Calculated properties

DFT-PBEsol predicts that rhombohedral At1 Ba2 Cs1 O6 (R3̄) has a formation enthalpy of -1.7 eV/atom.

MACE-MPA-0 (machine-learned potential) predicts that cubic Co4 Ni1 Ti1 (F4̄3m) has an atomic volume of 12 Å^3/atom.

mBEEF gives trigonal Cd1 F6 Sr1 Zn1 (P312) (+2% biaxial strain parallel to (0001), zero out-of-plane strain) a theoretical E_gap of 4.9 eV.

DFT-PBEsol predicts that orthorhombic Au1 Ba1 La1 S3 (Cmcm) has a static relative permittivity of 17.

PET-MAD-S 1.6 (machine-learned potential) predicts that tetragonal Li2 Se4 Si1 Zn1 (I4̄) (in the Li₂CdSiSe₄ lattice) (remark: without LO-TO splitting) has a maximum zone-center phonon frequency (no LO-TO splitting) of 394 cm-1.

PET-OMat-S (machine-learned potential) predicts that Sn4STe3 (C2/m) has a B_0 of 41 GPa.

DFT (LDA) gives Sr2ScTaO6 (P4/mmm) (remark: doubtful) a harmonic mean of the directional hole effective masses of 0.747 m₀.

DFT-r2SCAN predicts that tetragonal F1 Gd1 Se1 (P4/nmm) has a B_0 of 98 GPa.

DFT-PBEsol predicts that Cd6HgS6Se (R3m) has a B_0 of 60 GPa.

PET-OMAD-S (machine-learned potential) gives theta-aluminum oxide (+0.8% strain applied along the [100] axis) an atomic volume of 9 Å^3/atom. Experimentally, unstrained Al2O3 (C2/m) has a volume of 9.37 Å³/atom (diffraction).

DD-PBE0 gives rhombohedral Lu1 Na1 Po2 (R3̄m) (+1.6% strain applied along the [112̄0] axis) a theoretical E_g (direct) of 1.935 eV.

DFT-PBEsol gives rhombohedral O6 Ta3 W1 (R3) an atomic volume of 11 Å^3/atom.